YTi3O6 (R3) | SevenNet-l3i5 (machine-learned potential) | mean atomic volume 12 Å³ per atom
B1 lead(II) selenide | r2SCAN+rVV10 | mean atomic volume 29 Å³ per atom [experiment: volume 28.71 Å³/atom (diffraction)]
In2AlAs2Sb (11-20) (P3m1), thickness t = 8.6 Å | r²SCAN | mean nearest-neighbour (NN) spacing 2.583 Å | film thickness measured between the outermost atomic centers 7.655 Å | minimum distance between any two atoms 2.458 Å
rock-salt lithium bromide (001) (Fm-3m), thickness t = 8.3 Å | HSE06@PBE | ionization potential 7.4 eV
VW3Si8 (Immm) | PBE | E_f -0.4 eV/atom
Hf3Mo2WC3N3 (P31m) | PBE (remark: doubtful: it includes the strain energy of another functional's geometry) | E_f -0.6 eV/atom
Ge3Si2C (Cm), (010) surface, 7.2 Å film | PBEsol | ionization potential 4.8 eV
omega-zirconium (0001), thickness t = 5.2 Å | SevenNet-0 (machine-learned potential) | specific surface energy 1.5 J m⁻² [experiment: Zr (α (hcp), P63/mmc): mean surface energy 1.9 J/m²]